{"formula": "orthorhombic Al₂Ga₃InAs₆", "sg": "Pmm2", "xc": "GGA-PBEsol", "remark": "without LO-TO splitting", "highest optical phonon frequency at Γ [1/cm]": 365}
{"formula": "orthorhombic Sr₃AsSb", "sg": "Pmmn", "xc": "SevenNet-0 (machine-learned potential)", "remark": "without LO-TO splitting", "highest optical phonon frequency at Γ [1/cm]": 134}
{"formula": "B2 MgAu", "case": "(001) biaxial strain, ε = +1.5%", "xc": "GGA-PBEsol", "remark": "without LO-TO splitting", "highest optical phonon frequency at Γ [1/cm]": 203}
{"formula": "trigonal HgMnMg₂Te₄", "sg": "P3m1", "case": "using the Mg₂CdHgTe₄ cell parameters", "xc": "HSE", "remark": "without LO-TO splitting", "highest optical phonon frequency at Γ [1/cm]": 262}
{"formula": "tetragonal Sn₃CuBa", "sg": "I4mm", "case": "(100) biaxial strain, ε = +0.5%", "xc": "GGA-PBEsol", "remark": "without LO-TO splitting", "highest optical phonon frequency at Γ [1/cm]": 175}
{"formula": "tetragonal PtOsCaSi₂", "sg": "I4̄m2", "xc": "MACE-MPA-0 (machine-learned potential)", "remark": "without LO-TO splitting", "highest optical phonon frequency at Γ [1/cm]": 375}
{"formula": "InGa5Te3Se3", "sg": "Cm", "case": "-2% uniaxial strain along [010]", "xc": "PET-OMAD-S+D3(BJ) (machine-learned potential)", "remark": "without LO-TO splitting", "highest optical phonon frequency at Γ [1/cm]": 289}
{"formula": "tetragonal ZnPd₂TiLa", "sg": "I4̄m2", "xc": "r²SCAN", "remark": "without LO-TO splitting", "highest optical phonon frequency at Γ [1/cm]": 208}
{"formula": "tetragonal In₂CdSiAs₄", "sg": "I4̄2m", "xc": "GGA-PBEsol", "remark": "without LO-TO splitting", "highest optical phonon frequency at Γ [1/cm]": 367}
{"formula": "monoclinic AlB₂N₃", "sg": "Cm", "case": "at p = 10 GPa", "xc": "r2SCAN+rVV10", "remark": "without LO-TO splitting", "highest optical phonon frequency at Γ [1/cm]": 1358}
{"formula": "tetragonal AgRuO₄", "sg": "I4̄", "xc": "GGA-PBEsol", "remark": "without LO-TO splitting", "highest optical phonon frequency at Γ [1/cm]": 805}
{"formula": "cubic HfPb₆O₈", "sg": "Fm3̄m", "xc": "GGA-PBEsol", "remark": "without LO-TO splitting", "highest optical phonon frequency at Γ [1/cm]": 545}
{"formula": "trigonal In₄N₃As", "sg": "P3m1", "case": "-3.6% strain along the [0001] axis, no transverse cell relaxation", "xc": "PET-OMat-S (machine-learned potential)", "remark": "without LO-TO splitting", "highest optical phonon frequency at Γ [1/cm]": 531}
{"formula": "hexagonal Pt₆TaSi₄", "sg": "P6̄m2", "xc": "GGA-PBEsol", "remark": "without LO-TO splitting", "highest optical phonon frequency at Γ [1/cm]": 468}
{"formula": "rhombohedral InPd₃Mg₂", "sg": "R3̄m", "xc": "HSEsol", "remark": "without LO-TO splitting", "highest optical phonon frequency at Γ [1/cm]": 306}
{"formula": "rhombohedral ordered Ga₀.₇₅Al₀.₂₅As", "sg": "R3m", "case": "using the Ga₃AlP₄ cell parameters", "xc": "GGA-PBEsol", "remark": "without LO-TO splitting", "highest optical phonon frequency at Γ [1/cm]": 419}
{"formula": "rhombohedral ordered Cd₀.₅Zn₀.₅S", "sg": "R3m", "xc": "r²SCAN", "remark": "without LO-TO splitting", "highest optical phonon frequency at Γ [1/cm]": 338}
{"formula": "hexagonal Al₂GaLa₂Ge", "sg": "P6̄m2", "xc": "GGA-PBEsol", "remark": "without LO-TO splitting", "highest optical phonon frequency at Γ [1/cm]": 348}
{"formula": "BiAlO2S", "sg": "P4mm", "xc": "MACE-MPA-0 (machine-learned potential)", "remark": "without LO-TO splitting", "highest optical phonon frequency at Γ [1/cm]": 518}
{"formula": "HfZrRu2Sb2", "sg": "P-4m2", "xc": "HSE", "remark": "without LO-TO splitting", "highest optical phonon frequency at Γ [1/cm]": 203}
{"formula": "monoclinic AlGaInSb₃", "sg": "Cm", "xc": "GGA-PBEsol", "remark": "without LO-TO splitting", "highest optical phonon frequency at Γ [1/cm]": 307}
{"formula": "orthorhombic tridymite (SiO₂)", "sg": "C222₁", "xc": "GGA-PBEsol", "remark": "without LO-TO splitting", "highest optical phonon frequency at Γ [1/cm]": 1234, "observed": "SiO2 (rutile (stishovite), P42/mnm): highest zone-centre phonon = 967 cm⁻¹ (Raman scattering)"}
{"formula": "trigonal Ag₂SrBaAs₂", "sg": "P3̄m1", "xc": "PET-OMAD-S (machine-learned potential)", "remark": "without LO-TO splitting", "highest optical phonon frequency at Γ [1/cm]": 176}
{"formula": "orthorhombic MgYLa₂", "sg": "Pmmm", "xc": "GGA-PBEsol", "remark": "without LO-TO splitting", "highest optical phonon frequency at Γ [1/cm]": 194}
{"formula": "MgHgTe2", "sg": "P-4m2", "case": "-0.5% biaxial strain in the (001) plane", "xc": "GGA-PBEsol", "remark": "without LO-TO splitting", "highest optical phonon frequency at Γ [1/cm]": 252}
{"formula": "tetragonal W₂ZrHfGe₂", "sg": "I4mm", "xc": "r²SCAN", "remark": "without LO-TO splitting", "highest optical phonon frequency at Γ [1/cm]": 256}
{"formula": "cubic IrMoTaTi", "sg": "F4̄3m", "xc": "PET-OMat-S (machine-learned potential)", "remark": "without LO-TO splitting", "highest optical phonon frequency at Γ [1/cm]": 242}
{"formula": "MgCd2HgTe4", "sg": "P-42m", "xc": "LDA", "remark": "without LO-TO splitting", "highest optical phonon frequency at Γ [1/cm]": 255}
{"formula": "V8Au", "sg": "I4/mmm", "case": "-2% biaxial strain in the (001) plane", "xc": "PET-OMat-S (machine-learned potential)", "remark": "without LO-TO splitting", "highest optical phonon frequency at Γ [1/cm]": 330}
{"formula": "CsCl2", "sg": "C2/m", "xc": "PBE0", "remark": "without LO-TO splitting", "highest optical phonon frequency at Γ [1/cm]": 441}
{"formula": "tetragonal In₂CdS₄", "sg": "I4̄2m", "xc": "r²SCAN", "remark": "without LO-TO splitting", "highest optical phonon frequency at Γ [1/cm]": 326, "observed": "In2CdS4 (spinel, Fd-3m): highest zone-centre phonon = 374 cm⁻¹ (76 K, A1g, Raman)"}
{"formula": "trigonal LaCaNaBr₆", "sg": "P3", "case": "(112̄0) biaxial strain, ε = -2.25%", "xc": "GGA-PBEsol", "remark": "without LO-TO splitting", "highest optical phonon frequency at Γ [1/cm]": 163}